Calculated properties

When Cu$_4$SnP$_{10}$ (No. 160) is calculated with HSE06, the calculated bandgap energy is 1.05 eV.
We ran r2SCAN+D3(BJ)-ATM on ZrPtS$_4$ (No. 10) (-0.8% isotropic strain within the (100) plane) and found that its calculated bandgap energy is 0.91 eV.
We ran MS2 on HfSiCSn (No. 156) and found that its calculated bandgap energy is 0.00 eV.
When Pb6OTe5 (C2/m) (+2.4% biaxial strain in the (001) plane) is calculated with HSE06@PBE, the calculated bandgap energy is 0.90 eV.
We ran HSE06@PBE on SiGeO$_4$ (No. 14) and found that its calculated bandgap energy is 5.10 eV.
We ran LDA on Ge3C5 (Cm) (remark: doubtful: the gap is so narrow that the bands may be crossed or inverted) and found that its calculated bandgap energy is 0.07 eV.
When a sheet of TiSTe (+3% uniaxial strain along a shortest lattice vector) is calculated with PBEsol, the calculated bandgap energy is 0.00 eV.
Measurements on Ba0.5Sr0.5TiO3 (alloy, Pm-3m) find an optical gap of 3.96 eV (film). We ran r2SCANh on BaSrTi2O6 (Pm) (at 6 GPa) (remark: doubtful: the cell may not be fully relaxed) and found that its calculated bandgap energy is 3.11 eV.
Experimentally, PbSnF4 (fluorite, Fm-3m) has a band gap of 3.5 eV (quenched to room temperature). We ran PBE on PbSnF4 (R-3m) and found that its calculated bandgap energy is 3.32 eV.
We ran PBE on MoReS$_4$ (No. 164) (under an applied pressure of 4 GPa) and found that its calculated bandgap energy is 0.00 eV.
We ran HSE06@PBE on Al$_3$PAs$_2$ (No. 36) (uniaxial [010] strain of +1.5%) and found that its calculated bandgap energy is 2.32 eV.
When Cu$_3$VSe$_2$S$_2$ (No. 35) (+1.2% isotropic strain within the (010) plane) is calculated with PBEsol, the calculated bandgap energy is 0.86 eV.
When Ni$_2$Pt$_2$GeSi$_3$ (No. 6) (uniaxial [010] strain of +1.6%, laterally clamped) is calculated with RPBE, the calculated bandgap energy is 0.00 eV.
We ran PBEsol on GeHfO$_3$ (No. 38) and found that its calculated bandgap energy is 2.46 eV.
When BiSbO$_4$ (No. 115) is calculated with PBE, the calculated bandgap energy is 0.00 eV.
When Mg$_2$CdZnS$_4$ (No. 123) is calculated with PBEsol, the calculated bandgap energy is 0.00 eV.
In the lab, GaAl3O6 (alloy, R-3c) shows a band gap of 7.88 eV (film, XPS energy-loss onset). When GaAl$_3$O$_6$ (No. 148) is calculated with HSE06@PBE, the calculated bandgap energy is 6.42 eV.
We ran PBEsol on ordered In0.5Ga0.5AlSe3 (P-3m1, #164) and found that its calculated bandgap energy is 0.00 eV.
We ran GW (G₀W₀@PBE) on AlBN2 (R3m) and found that its calculated bandgap energy is 4.62 eV.
We ran PBE+D3(BJ) on In4AsSb3 (Amm2) (on the lattice of Ga4AsSb3) and found that its calculated bandgap energy is 0.00 eV.
As measured, Ga0.6In0.4As (alloy, F-43m) has a band gap of 0.9 eV (polycrystal, direct, n-type, extrapolated to 0 K, optical absorption). When In2Ga3As5 (C2) is calculated with HSE06, the calculated bandgap energy is 0.59 eV.
We ran PBEsol on rock-salt ZrC (under an applied pressure of 5 GPa) and found that its calculated bandgap energy is 0.00 eV.
When tetragonal ZrOS (No. 129) is calculated with HSE06+D3(BJ), the calculated bandgap energy is 1.63 eV.
We ran HSE06 on YPb$_2$NbO$_6$ (No. 123) and found that its calculated bandgap energy is 2.48 eV.
We ran PBEsol on TiCoSi (No. 189) (-4.5% (0001) biaxial strain, out-of-plane dimension fixed) and found that its calculated bandgap energy is 0.00 eV.
When RuMoCN (No. 187) is calculated with LAK, the calculated bandgap energy is 0.00 eV.
When In3Ga4AlN8 (Pm) is calculated with PBE+D3, the calculated bandgap energy is 0.64 eV.
When PtCu3Sn4 (P2/m) (+2% biaxial strain in the (010) plane) is calculated with r2SCAN+SOC, the calculated bandgap energy is 0.00 eV.
We ran PW91 on Cd$_2$ZnS$_2$Se (No. 44) (uniaxial [010] strain of -3.6%, laterally clamped) and found that its calculated bandgap energy is 1.17 eV.
We ran r2SCAN on TiMo2SnSe8 (C2/m) (on the lattice of TiMo2SnS8) and found that its calculated bandgap energy is 0.00 eV.
When Cs2LiYCl6 (Fm-3m) is measured, the band gap is 7.5 eV (estimate from optical spectroscopy). We ran WC on elpasolite Cs$_2$LiYCl$_6$ (No. 225) and found that its calculated bandgap energy is 4.83 eV.
We ran HSE06@PBE on Mg$_4$CdZnO$_6$ (No. 164) and found that its calculated bandgap energy is 3.94 eV.